DFT results

| compound | space group | case | method | remark | result | expt. |
|---|---|---|---|---|---|---|
| HfZrTiS6 | Cm | under uniaxial strain of -1.2% in the [010] direction | rev-vdW-DF2 | - | calculated energy gap 0.44 eV | - |
| PN2F5 | P1 | P = 3 GPa | r2SCAN+D3(BJ) | doubtful | lowest zone-center optical phonon frequency (negative if imaginary) 51.13 cm⁻¹ | - |
| HfAuMg2 | F-43m | - | SCAN | - | mean density of states in a window of roughly ±0.2 eV centred on EF 0.432 states/eV per atom | - |
| ScTiV2P2 | I4mm | lattice fixed to that of ScZrV2P2 | LDA | - | calculated energy gap 0.00 eV | - |
| LuCaPO | R-3m | - | r²SCAN | - | volumetric mass density 5.494 g cm⁻³; ⟨dNN⟩ 2.360 Å; cell parameter a 4.189 Å; unit-cell parameter c 31.27 Å; ⟨dNN⟩ (Ca site, 7-fold coordination) 3.020 Å | - |
| RbScTe2 | P63/mmc | - | MACE-MPA-0 (machine-learned potential) | - | atomic volume 34.8 Å³ per atom | - |
| HfW3C2As2 | P3m1 | - | HSEsol+SOC | - | mean density of states in a window of roughly ±0.2 eV centred on EF 0.366 states/eV per atom | - |
| CdI2Cl | C2 | - | LDA | - | atomic volume 35.6 Å³ per atom | - |
| AuSnSb | F-43m | - | GGA-PBEsol | - | average electron speed at the Fermi level 6.978 10⁵ m/s; Voigt–Reuss–Hill shear modulus 11.63 GPa; modulus of elasticity (Hill average) 33.25 GPa; C11 112.7 GPa; C12 62.91 GPa; C44 6.60 GPa | - |
| CsBrF2 | R-3m | +0.75% biaxial strain parallel to (0001) | MS0 | - | atomic volume 24.7 Å³ per atom | - |
| NaS2F2 | C2/m | - | r2SCAN+rVV10 | - | formation enthalpy -1.44 eV atom⁻¹ | - |
| Ba3In2As4 | C2/m | - | LDA | - | formation enthalpy -0.95 eV atom⁻¹ | - |
| TiPdGe | P-62m | - | HISS | - | mean density of states in a window of roughly ±0.2 eV centred on EF 0.209 states/eV per atom | - |
| ZrAgGa2 | P4/mmm | -1.5% biaxial strain parallel to (001) | HSE06 | - | mean density of states in a window of roughly ±0.2 eV centred on EF 0.273 states/eV per atom; average electron speed at the Fermi level 7.892 10⁵ m/s; strain-induced change in total energy 4.726 meV atom⁻¹; average of the two in-plane principal stresses (tension taken as positive) -3.007 GPa | - |
| NbW3Se7Te | P3m1 | - | rVV10 | - | calculated energy gap 0.00 eV | - |
| SiS2 | P42/nmc | - | LDA | - | atomic volume 19.8 Å³ per atom | SiS2 (I-42d): volume = 21.34 Å³/atom (diffraction) |
| Ta2RuAl3 | R-3m | - | N12 | - | atomic volume 15.0 Å³ per atom | - |
| VPd | Pmma | - | PET-OMAD-S (machine-learned potential) | - | Voigt–Reuss–Hill shear modulus 84.22 GPa; modulus of elasticity (Hill average) 223.1 GPa; Poisson's ratio from the Hill-averaged bulk and shear moduli 0.325; isotropic aggregate VP 5.817 km/s; speed of sound (shear waves, polycrystal) 2.964 km/s; θD^el 413.9 K | - |
| KCO3 | R-3c | - | HSE06 | - | calculated energy gap 0.00 eV | - |
| TaNb2C3 | P-6m2 | - | r²SCAN | - | atomic volume 11.6 Å³ per atom | - |
| Pt3In2Cu | P-3m1 | - | GGA-PBEsol | - | electron-phonon resistivity at 300 K 22.8 micro-ohm cm | - |
| PbCd3S4 | Cm | - | GGA-PBEsol | - | lowest zone-center optical phonon frequency (negative if imaginary) 32.79 cm⁻¹; average ε∞ 7.356; mean long-wavelength refractive index 2.712 | - |
| MgCu2SiS4 | I-42m | - | LDA | - | atomic volume 17.8 Å³ per atom | MgCu2SiS4 (Pmn21): volume = 18.83 Å³/atom (293 K, diffraction) |
| LiZnAs | P63mc | - | HSE06 | - | calculated Eg (direct) 1.390 eV | LiZnAs (F-43m): band gap = 1.51 eV (300 K, optical absorption edge) |